DFT results

In$_{3}$AlAs$_{2}$Sb$_{2}$ (space group P$\bar{4}$m2) by DFT (r2SCAN) → calculated band gap 0.29 eV
CuSiS$_{2}$Se (space group C2/m), +1.2% (001) biaxial strain by DFT (LDA) → calculated band gap 0.00 eV
Si$_{2}$H$_{8}$N$_{2}$ (space group P2$_{1}$/c), at 2 GPa by HSE06+D3 → calculated band gap 4.03 eV
C16H10HgN4O2 (space group P-1), at 2 GPa by HSE06+D3(BJ) → calculated band gap 2.42 eV
EuNi$_{4}$Sb$_{2}$ (space group I4/mcm) by HSE12s → calculated band gap 0.00 eV
SrNiGe$_{2}$ (space group Cmcm) by EV93 → calculated band gap 0.00 eV
MgCu2SiSe4 (space group Pmn21), +4.5% biaxial strain in the (010) plane by DD-r2SCANH → calculated band gap 1.73 eV
1T-tantalum(IV) sulfide (space group P$\bar{3}$m1), uniaxial [11$\bar{2}$0] strain of -2.25% by rMS-RPBEl → calculated band gap 0.00 eV
SnTeS$_{4}$ (space group P$\bar{1}$) by GW (G0W0 from r2SCAN) → calculated band gap 1.52 eV
TaWMoS$_{6}$ (space group Cm) by LDA (VWN) → calculated band gap 0.00 eV
arsenic(V) oxide (space group P6$_{3}$/mmc) by HSE06+D3 → calculated band gap 3.21 eV
face-centered cubic platinum, uniaxial [001] strain of -2.4% by hybrid DFT (HSE06) → calculated band gap 0.00 eV; vs expt.: unstrained Pt (Fm-3m): band gap 0 eV (a metal, no gap)